rhombohedral Co3PtNb2 (R-3m, #166)
functional: MACE-MPA-0 (machine-learned potential)
average volume per atom: 13.8 Å3/atom

Rb2KI3Br6 (C2/m)
functional: PET-OMAD-S (machine-learned potential)
average volume per atom: 36.1 Å3/atom

rhombohedral Co5Ir2 (R-3m, #166)
functional: DFT (PBEsol)
average volume per atom: 11.8 Å3/atom

rhombohedral Bi2NiCu2Ag3 (R3m, #160)
functional: DFT (PBEsol)
average volume per atom: 17.4 Å3/atom

orthorhombic W3BC3 (Imm2, #44)
functional: DFT (r2SCAN)
average volume per atom: 10.1 Å3/atom

cubic AlZr3C (Pm-3m, #221), +1% isotropic strain within the (001) plane
functional: DFT (PBEsol)
average volume per atom: 18.2 Å3/atom

rock-salt ZnS (Fm-3m), -2.4% biaxial strain in the (001) plane
functional: DFT (PBEsol)
average volume per atom: 15.4 Å3/atom
experiment: unstrained ZnS (P63mc): volume 19.81 Å³/atom (diffraction)

Be2SnPbPAs3 (P1)
functional: DFT (PBEsol)
average volume per atom: 21.8 Å3/atom

Pb4Si7C (P3m1)
functional: hybrid DFT (HSE06)
average volume per atom: 24.4 Å3/atom

tetragonal potassium manganese fluoride (I4/mcm, #140), +1.5% axial strain in the [001] direction
functional: PET-OMat-S+D3(BJ) (machine-learned potential)
remark: not the ground state
average volume per atom: 15.1 Å3/atom
experiment: unstrained KMnF3 (Pm-3m): volume 14.66 Å³/atom (190 K, diffraction)

orthorhombic Bi2Sr2S7 (Imma, #74)
functional: DFT (r2SCAN)
average volume per atom: 26.7 Å3/atom

rhombohedral YbRbSe2 (R-3m, #166), +1% isotropic strain within the (0001) plane
functional: hybrid DFT (HSE06)
remark: doubtful: two programs disagree under PBEsol
average volume per atom: 30.0 Å3/atom